Calculated properties

WRu3Al2 (P4/mmm), +2% equibiaxial strain in (100), other strain components zero by r²SCAN -> lowest optical-branch frequency at the BZ center (negative for an imaginary mode) 100.1 cm-1
Cs2NbO3F (I4mm) by GGA-PBEsol -> calculated lowest direct bandgap 2.425 eV
Pd4Ni (I4/mmm), uniaxially strained by +2% along [110] by GGA-PBEsol -> mean ε_trans -0.777 %
Co7In (Fm-3m) by HSEsol (remark: without LO-TO splitting) -> highest phonon wavenumber at q = 0 (without LO–TO splitting) 310 cm-1
MoOBr2I2 (C2/m), biaxially strained by +1.5% in the (001) plane by MS-PBEl -> density of states within about 0.2 eV of the Fermi energy 0.242 states/eV per atom
Pb4Cd2S3Se3 (C2/m), uniaxially strained by +1.5% along [010] by LDA -> elastic strain energy 1.240 meV/atom, longitudinal stress in uniaxial tension (+) or compression (−) 1.096 GPa
high-temperature hexagonal BaAl2O4, uniaxial ε_[1-100] = +1.5%, ε_⊥ = 0 by PET-MAD-S 1.6+D3(BJ) (machine-learned potential) -> lowest optical-branch frequency at the BZ center (negative for an imaginary mode) 59.17 cm-1
Sc3NbO (Pm-3m) by LDA -> density of states within about 0.2 eV of the Fermi energy 1.093 states/eV per atom, G_VRH 61.82 GPa, Young's modulus (Voigt–Reuss–Hill average) 158.9 GPa, C11 188.1 GPa, C12 91.10 GPa, C44 72.73 GPa
Ba4ZnCd (Cmmm), biaxially strained by -1.5% in the (001) plane by GGA-PBEsol -> lowest optical-branch frequency at the BZ center (negative for an imaginary mode) 39.12 cm-1
AgZnAsO4 (I-4) by r²SCAN -> length of lattice vector a 5.047 angstrom, lattice parameter c 8.008 angstrom, theoretical density 5.083 g/cc, average nearest-neighbor distance 1.829 angstrom
InAlSe2Te (Cm), biaxially strained by +1.6% in the (001) plane by r2SCAN+D3(BJ) -> atomic volume 27 Å³/atom
Zr2MgIn (Pmmm) by HSE -> atomic volume 22 Å³/atom
stannite Ag2ZnGeS4 by LDA -> atomic volume 20 Å³/atom
Na4HClBr2 (P2/m) by r2SCAN+D4 -> average electron effective mass 0.58 m₀
zircon-type YVO4, under an applied pressure of 1.5 GPa by DD-r2SCANH -> calculated energy band gap 5.3 eV [measured: YVO4 (zircon, I41/amd) at ambient pressure: band gap = 3.8 eV (single crystal, optical absorption and reflectance)]
Zr3SnSe8 (R-3m) by rev-vdW-DF2 (remark: doubtful: it includes the strain energy of another functional's geometry) -> enthalpy of formation -1.1 eV per atom
TaMo2 (P4/mmm) by EAM (force field) -> atomic volume 16 Å³/atom
WNbS2TeSe (Pm) by rVV10 (remark: doubtful: the cell and its end members may not have kept one structure) -> E_mix (ref. WNbS2Se2 and WNbS2Te2, both R3m) -4.312 meV/atom
HfCoZn (Cmcm), +0.75% uniaxial strain along [100] by HSE -> density of states within about 0.2 eV of the Fermi energy 0.357 states/eV per atom, elastic strain energy 0.484 meV/atom, longitudinal stress in uniaxial tension (+) or compression (−) 1.147 GPa
Zr2S2SeTe (P3m1), in the Pt2S2SeTe lattice by r2SCAN+rVV10 -> density of states within about 0.2 eV of the Fermi energy 0.176 states/eV per atom
ZnTa2O6 (C2/m) by GGA-PBEsol -> K_0 124 GPa
GaSc3N3As (P3m1) by PET-OMAD-S (machine-learned potential) (remark: doubtful: it relaxed to a cell whose proportions differ from the given one's by over 8%) -> atomic volume 16 Å³/atom
Na3TeF (Pm-3m) by r2SCAN+D4 -> lowest optical-branch frequency at the BZ center (negative for an imaginary mode) 114.8 cm-1, relative permittivity ε_r (electronic contribution, averaged over directions) 3.698, polarization-averaged long-wavelength refractive index 1.923, n_e − n_o 0.000
Rb3RhF6 (R-3) by TASK (remark: doubtful) -> average electron effective mass 4.88 m₀
Sc2InN3 (Cmcm) by GGA-PBEsol -> atomic volume 12 Å³/atom
MgPbSSe (C2/m) by r2SCAN+rVV10+SOC (remark: doubtful) -> average electron effective mass 0.36 m₀
In3GaAl2Sb6 (P-4m2) by evGW@r2SCAN -> calculated lowest direct bandgap 1.057 eV
BaAuZnIn (R3m) by optB88-vdW -> density of states within about 0.2 eV of the Fermi energy 0.787 states/eV per atom, mean carrier speed at the Fermi energy 3.920 10⁵ m/s
Mg3BN3 (P4/mmm), biaxially strained by +1.5% in the (001) plane by r2SCAN0 -> calculated lowest direct bandgap 2.378 eV, elastic strain energy 4.144 meV/atom, half-trace of the in-plane stress tensor (compression negative) 4.329 GPa
GePb2Si2C4Sn (P1) by PET-OMAD-S (machine-learned potential) -> isotropic aggregate V_S 3.113 km s⁻¹, Debye temperature Θ_D from the average sound velocity 407.7 K
MgInSc2Ni (Cmcm) by TM -> enthalpy of formation -0.3 eV per atom
BaTa2O6 (P-31m), biaxially strained by +1.6% in the (0001) plane by r²SCAN -> calculated lowest direct bandgap 4.604 eV [measured: unstrained BaTa2O6 (tetragonal, P4/mbm): band gap = 3.8 eV]